Compound, Space group, System, Functional, Theoretical band gap [eV], measured
InGa2Al2Sb5, Imm2, "(100) surface, 6.7 Å film", PBE, 0.20, -
SnSO, Pna21, -, HSE06, 0.99, -
Ca3AsPO8, R3m, -, HSE06@PBE, 6.55, -
magnesium oxide, Fm-3m, -, PBEsol, 4.65, band gap 7.7 eV (rock salt)
CdHfAs2O8(100) surface, I-4m2, 3.4 Å thin film, PBEsol, 1.97, -
MgPt2Al, -, "(001) film, ca. 10 Å thick, in the ordered crystal's own setting, outermost Mg sites occupied by Cd", LDA+SOC, 0.00, -
ordered Ba0.5Sr0.5TiO3, Fm-3m, -, PBE, 1.87, "Ba0.5Sr0.5TiO3 (alloy, Pm-3m): optical gap 3.05 eV (film, spin-coated at 5500 rpm on Si(100), annealed 850 C, reflectance Tauc plot)"
AlGaMgO4, R3m, -, SCAN, 3.30, -
Cd4ZnSe4S, Cm, -, HSE06@PBE, 1.55, -
titanium carbide(10-10) surface, P63/mmc, 9.3 Å thin film, PBEsol, 0.00, -
BaAg2TiS4, I222, "(010) surface, 10.5 Å film", HSE06, 1.75, -
Au3Bi(100) surface, Pmmn, 6.8 Å thin film, PBE, 0.00, -
MnW, Pm-3m, -, PBE, 0.00, -
ordered ScIn0.5Ga0.5O3, R3, -, PBEsol, 3.26, -
rocksalt zirconium nitride(001) surface, -, 13.7 Å thin film, PBE, 0.00, "bulk ZrN (NaCl type, Fm-3m): band gap 0 eV (a metal, no gap)"
NiAs-type VP, P63/mmc, "(11-20) surface, 11.0 Å film", PBE, 0.00, -
Ge3Si2C3, P3m1, "(11-20) surface, 4.9 Å film", PW91, 0.00, -
aluminium chloride, Pm-3m, -, PW91, 0.71, -
ordered CdSe0.5Te0.5(11-20) surface, P3m1, 13.3 Å thin film, PBEsol, 1.11, -
orthorhombic lithium magnesium nitride(001) surface, -, 10.0 Å thin film, HSE06@PBE, 1.28, "bulk LiMgN (alloy, Fm-3m): band gap 3.3 eV"
ordered In0.5Al0.25Ga0.25P0.75As0.25, Pmm2, -, r2SCAN, 1.47, -
cubic STO, Pm-3m, -, GW (G0W0@PBE), 3.27, "band gap 3.25 eV (perovskite, ellipsometry)"
Ag10SbPS8, Cm, -, r2SCAN, 1.11, -
TaSTe, R3m, "sheet, 2-layer", revPBE, 0.00, -